According to r²SCAN, Ta2NiS5 (space group Cmcm) has a ΔEf of -1.07 eV atom⁻¹.
At the HSEsol level, CePt2 (space group Fd-3m) shows a ΔEf of -1.24 eV atom⁻¹.
At the r²SCAN+D4 level, silver(I) tungstate (Ag2WO4) (space group Pnn2) shows a ΔEf of -1.43 eV atom⁻¹. Experiment gives Ag2WO4 (phase not stated) a formation enthalpy of -221.2 kcal/mol, or -1.37 eV/atom (298 K).
At the r²SCAN+rVV10, corrected for spin-orbit coupling level, elpasolite cesium silver antimony chloride shows a ΔEf of -1.58 eV atom⁻¹.
According to rVV10, L12 NbRh3 has a ΔEf of -0.52 eV atom⁻¹.
At the PET-OMat (a learned potential that was trained on PBE), at its own relaxed structure and not DFT's level, gallium(III) bromide (GaBr3) (space group P2_1/c) shows a ΔEf of -0.84 eV atom⁻¹. When GaBr3 (phase not stated) is measured, the formation enthalpy is -92.4 kcal/mol (298 K).
According to r²SCAN+rVV10, CsSCN (space group Pnma) has a ΔEf of -0.58 eV atom⁻¹. Experiment gives it a formation enthalpy of -50 kcal/mol (298 K, thiocyanate).
At the HSE06 level, inverse Heusler Fe2CoGa shows a ΔEf of -0.09 eV atom⁻¹.
According to PBE+D3, C15 yttrium dialuminide has a ΔEf of -0.56 eV atom⁻¹. In experiments on it, the formation enthalpy is -160 kJ/mol (give or take 0.026, at 298 K, by high-temperature Calvet calorimetry).
According to MS2, matlockite-type bismuth oxide iodide has a ΔEf of -0.97 eV atom⁻¹.
According to PBE0, Tl3CuNb2Se12 (space group P2_1/c) has a ΔEf of -0.55 eV atom⁻¹.
At the r²SCAN-L level, Bi2Hg3S2Cl8 (space group C2/m) shows a ΔEf of -0.86 eV atom⁻¹.
According to revPBE+D3, Mo3Sb7 (space group Im-3m) has a ΔEf of -0.09 eV atom⁻¹.
At the vdW-DF2 level, antifluorite magnesium germanide (space group Fm-3m) shows a ΔEf of -0.31 eV atom⁻¹. When it is measured, the formation enthalpy is -114 kJ/mol, or -0.394 eV/atom.
At the BEEF-vdW level, Cu2O(SO4) (space group C2/m) shows a ΔEf of -0.89 eV atom⁻¹. In experiments on Cu2O(SO4) (C2/m), the formation enthalpy is -927.6 kJ/mol (298 K).
At the rev-vdW-DF2 level, MgAgAs-type ErPdSb shows a ΔEf of -1.11 eV atom⁻¹.
At the OFR2 level, B2 TmCd shows a ΔEf of -0.33 eV atom⁻¹.
At the HSE06, corrected for spin-orbit coupling level, zinc-blende beryllium telluride shows a ΔEf of -0.49 eV atom⁻¹.
At the r²SCAN level, potassium chloride (KCl) shows a ΔEf of -2.24 eV atom⁻¹. As measured, KCl (Fm-3m) has a formation enthalpy of -436.7 kJ/mol (298 K, Kubaschewski thermochemical tables).
According to r²SCAN+D4, La2MgTiO6 (space group P21/c) has a ΔEf of -3.63 eV atom⁻¹.
At the LAK level, Sr2Bi2O5 (space group Pnma) shows a ΔEf of -2.12 eV atom⁻¹.
According to r²SCAN0, marcasite-type ruthenium diarsenide has a ΔEf of -0.65 eV atom⁻¹.
At the r²SCAN+rVV10 level, GdPt2 (space group Fd-3m) shows a ΔEf of -1.14 eV atom⁻¹. When it is measured, the formation enthalpy is -299.9 kJ/mol, or -1.036 eV/atom (powder, direct synthesis calorimetry).
According to rev-vdW-DF2, Pb4FeSb6S14 (space group P21/c) has a ΔEf of -0.40 eV atom⁻¹.
According to BEEF-vdW, KH (space group Fm-3m) has a ΔEf of -0.26 eV atom⁻¹. In the lab, it shows a formation enthalpy of -58 kJ/mol (cubic).
At the r²SCAN level, LaRh (space group Cmcm) shows a ΔEf of -0.77 eV atom⁻¹. Measurements on it find a formation enthalpy of -113 kJ/mol, or -0.584 eV/atom (298 K, high temperature calorimetry).
According to revPBE, δ-yttrium(III) sulfide has a ΔEf of -2.04 eV atom⁻¹. In experiments on it, the formation enthalpy is -1180 kJ/mol (298 K).
According to r²SCAN, zinc(II) selenide (ZnSe) has a ΔEf of -0.85 eV atom⁻¹. Experimentally, it has a formation enthalpy of -163 kJ/mol (298 K).
At the r²SCAN level, Ni2MnGa (space group Fm-3m) shows a ΔEf of -0.38 eV atom⁻¹. In the lab, Ni2MnGa (Fm-3m) shows a formation enthalpy of -0.309 eV per atom (give or take 0.04, by high-temperature direct reaction calorimetry).
According to vdW-DF-cx, GdPt (space group Pnma) has a ΔEf of -1.21 eV atom⁻¹. Experimentally, it has a formation enthalpy of -218.6 kJ/mol, or -1.133 eV/atom (powder, direct synthesis calorimetry).
According to BEEF-vdW, with its ensemble's spread, C15 HoRh2 has a ΔEf of -0.76 eV atom⁻¹.
According to HSEsol, thallium gallium telluride (TlGaTe2) (space group I4/mcm) has a ΔEf of -0.43 eV atom⁻¹.